Simulation summary

With PBEsol, we obtain for the scandium yttrium nitride Sc₂YN₃ in Pmmn (remark: doubtful) a lowest zone-center optical phonon frequency (negative if imaginary) of 131.9 cm-1.

With r2SCAN, we obtain for CsOsF6 in R-3 (+3% uniaxial strain along [1-100]) a calculated E_gap of 2.1 eV.

With HSE06+BSE, we obtain for BrCl in Cmcm (-1% biaxial strain in the (100) plane) a binding energy E_b of the lowest-energy direct exciton of 1.629 eV and an excitation energy of the lowest-lying bright excitonic state of 2.712 eV.

With optPBE-vdW, we obtain for AgYZn4 in P6/mmm a D(E) averaged from about 0.2 eV below to about 0.2 eV above E_F of 0.463 states/eV per atom.

With SCAN+rVV10, we obtain for ordered ZrTa₀.₅Nb₀.₅Ge in Immm ((001) plane strained biaxially by +3%) a D(E) averaged from about 0.2 eV below to about 0.2 eV above E_F of 0.486 states/eV per atom, a total energy per atom referenced to zero strain of 31.96 meV/atom and an average in-plane stress (tensile positive) of 8.789 GPa.

With r2SCAN, we obtain for perovskite potassium trifluoromagnesate in Pm3̄m a calculated E_gap of 8.3 eV.

With PET-MAD-S 1.6 (machine-learned potential), we obtain for the Mg-In compound MgIn₂ in C2/c (remark: doubtful; without LO-TO splitting) a maximum zone-center phonon frequency (no LO-TO splitting) of 192 cm-1.

Calculations on the indium gallium aluminum phosphide InGaAlP₃ in Pmm2 with HSE06 yield a calculated E_gap of 2.2 eV.

Calculations on Ta2Ti2GeSi in P4mm with r2SCAN yield a theoretical density of 9.768 g/cc, an average distance from each atom to its closest neighbor of 2.611 Å, an a-axis lattice constant of 3.613 Å, a length of lattice vector c of 7.272 Å and an average distance from the Ti site to its 8 nearest neighbors of 2.595 Å.

With HSE06, we obtain for the cobalt niobium silicide Co₂NbSi₂ in I4/mmm a lowest zone-center optical phonon frequency (negative if imaginary) of 151.0 cm-1.

Calculations on caesium magnesium bromide in P6₃/mmc with HSE06 yield a calculated lowest direct bandgap of 5.254 eV.

With PBEsol, we obtain for Ba2H3Br in P-3m1 a cell volume per atom of 21 Å³/atom. In experiments on Ba2H3Br (P-3m1), the volume is 21.56 Å³/atom (diffraction).

Calculations on the lutetium scandium gold oxide LuScAu₂O₆ in P2/m ((100) in-plane biaxial strain of +4.5%, no out-of-plane cell relaxation) with HISS yield a calculated lowest direct bandgap of 2.445 eV, a total energy per atom referenced to zero strain of 68.05 meV/atom and an average in-plane stress (tensile positive) of 16.63 GPa.

With PET-MAD-S 1.6 (machine-learned potential), we obtain for Ca2Sn2SbP in P4mm a Voigt–Reuss–Hill shear modulus of 22.93 GPa, a Hill Young's modulus E_H of 58.08 GPa, an elastic tensor component C11 of 72.97 GPa, an elastic tensor component C12 of 47.10 GPa, an elastic tensor component C13 of 14.02 GPa and an elastic tensor component C33 of 80.11 GPa.

With r2SCAN+D3(BJ), we obtain for AgInSn in Pmc21 a D(E) averaged from about 0.4 eV below to about 0.4 eV above E_F of 0.366 states/eV per atom.

With PBEsol, we obtain for the cadmium yttrium carbide CdY₃C in Pm3̄m a calculated E_gap of 0.0 eV.

Calculations on 4H-metallic silver ((0001) plane strained biaxially by -2%) with GFN1-xTB (tight binding) yield a cell volume per atom of 19 Å³/atom. In the lab, unstrained Ag (P63/mmc) shows a volume of 18.04 Å³/atom (diffraction).

Calculations on Al₃BGaP₅ in R3m ((0001) in-plane biaxial strain of +2%, no out-of-plane cell relaxation) with HSE06 yield a calculated E_gap of 1.5 eV.

With HISS, we obtain for copper(I) tetracyanoborate in P4̄3m ((001) in-plane biaxial strain of -2.4%, no out-of-plane cell relaxation) a calculated E_gap of 5.5 eV.

With PBEsol, we obtain for the cobalt aluminum germanide Co₃Al₂Ge₂ in Immm ((100) plane strained biaxially by -0.5%) a D(E) averaged from about 0.2 eV below to about 0.2 eV above E_F of 0.480 states/eV per atom, a total energy per atom referenced to zero strain of 0.633 meV/atom and an average in-plane stress (tensile positive) of -1.481 GPa.

With LDA, we obtain for Ga2In2As2PSb in P2 a cell volume per atom of 26 Å³/atom.

With r2SCAN, we obtain for ordered In₀.₂₅Al₀.₇₅P₀.₅Sb₀.₅ in Amm2 a cell volume per atom of 26 Å³/atom.

Calculations on the barium copper silver oxide Ba₃CuAg₂O₆ in C2/m with PBEsol yield a cell volume per atom of 16 Å³/atom.

Calculations on the W-Mo compound WMo₂ in P4/nmm (at the lattice parameters of TaMo₂) with HSE06 yield a calculated E_gap of 0.0 eV.

Calculations on AuBa₂FO₂ in R3̄m (at the lattice parameters of Ba₂AgO₂F) with DD-r2SCANH yield a calculated E_gap of 4.8 eV.

Calculations on rock-salt indium mononitride in Fm3̄m with MACE-MPA-0 (machine-learned potential) yield a highest Gamma-point phonon wavenumber of the calculated cell of 437.0 cm-1.

With PBEsol, we obtain for OsSeTe in Pmn2₁ a compression modulus of 147 GPa.

Calculations on ordered TaSi₁.₅Ge₂.₅ in R3m with HSE06 yield a calculated E_gap of 0.0 eV.

With PBEsol, we obtain for MgMnC2O6 in R-3 (-0.5% biaxial strain in the (10-10) plane) a net magnetic moment μ of 0.5 μB per atom.

Calculations on ordered PtI₁.₂₅Br₀.₇₅ in P1 with r2SCAN yield a highest Gamma-point phonon wavenumber of the calculated cell of 228.1 cm-1 and an excess enthalpy over a mechanical mixture of P21/c PtI₂ and P21/c PtBr₂ of 6.013 meV/atom.

With MVS, we obtain for C₄HfSi₃ in Amm2 a directionally averaged hole effective mass (harmonic mean) of 1.462 m_0.

With HSE06, we obtain for the Hf-Mo-Pt compound Hf₂MoPt in Fm3̄m a ΔE_f of -0.7 eV atom⁻¹.